Experiment gives Mg3CdTe4 (alloy, F-43m) a band gap of 2.8 eV (film). Calculations on Mg$_3$CdTe$_4$ in P$\bar{4}$3m with DFT-HSE06 yield a theoretical band gap of 2.71 eV.
With DFT (LDA), we obtain for Sc$_2$MgO$_4$ in R3m an average volume per atom of 11.8 Å³/atom.